| crystal | symmetry | method | atomic volume [Å³ per atom] | measured |
|---|---|---|---|---|
| Mo3 S2 Se8 W2 | Cm | PET-MAD-S 1.6+D3(BJ) (machine-learned potential) | 20.1 | - |
| Ga1 Pd2 Sr2 | Fdd2 | PET-OMAD-S (machine-learned potential) | 23.4 | - |
| Ni4 Ta1 Zr1 | F4̄3m | BEEF-vdW | 13.7 | - |
| Mg1 O1 | - | DFT (PBEsol) | 9.3 | volume = 9.34 Å³/atom (296 K, diffraction) |
| CoB | Pnma | optPBE-vdW | 7.8 | volume = 7.86 Å³/atom (diffraction) |
| As1 Co2 La1 N1 | Cmcm | DFT (r2SCAN) | 14.6 | - |
| Cd1 Hg1 Se4 Tl4 | P2/m | DFT (LDA) | 26.8 | - |
| Pb4 S1 Se1 Te2 | C2/m | DFT (PBEsol) | 30.1 | - |
| Ba2 Ga1 Sn4 Zn3 | P4̄m2 | r2SCAN+SOC | 25.9 | - |
| Bi2 S1 Se2 | R3m | HSE06+D3 | 28.2 | - |
| ZnCdHg6S4Te2Se2 | Cm | PET-OMAD-S (machine-learned potential) | 27.4 | - |
| LaAlF6 | Fm-3m | DFT (r2SCAN) | 17.7 | - |
| S2 Se1 Zn3 | Cmc2₁ | DFT (r2SCAN) | 20.6 | - |
| Cu2 Li1 S3 Se1 Ta1 | Cm | hybrid DFT (HSE06) | 24.1 | - |
| Mo4 V1 | C2/m | PET-MAD-S 1.6 (machine-learned potential) | 15.2 | - |
| Ba1 P2 Pd2 Sr1 | P3̄m1 | DFT (PBEsol) | 22.5 | - |
| Ag2 Cd1 P2 S6 | C2/c | r2SCAN+D3(BJ) | 21.3 | - |
| SrHg3 | P63/mmc | PET-OMat-S (machine-learned potential) | 28.5 | - |
| Ba2IrAuGe | P4/nmm | DFT (PBEsol) | 30.0 | - |
| Co4 Ir8 Mo3 Ta1 | Cm | DFT (PBEsol) | 13.4 | - |
| Cs2 H4 Ni1 | I4/mmm | DFT (PBEsol) | 22.0 | - |
| B1 Cs1 H4 | F4̄3m | DFT (PBEsol) | 15.6 | - |
| MgCdHg2S4 | P-4m2 | hybrid DFT (HSE06) | 25.0 | - |
| In3 N1 P2 | Imm2 | DFT (r2SCAN) | 21.9 | - |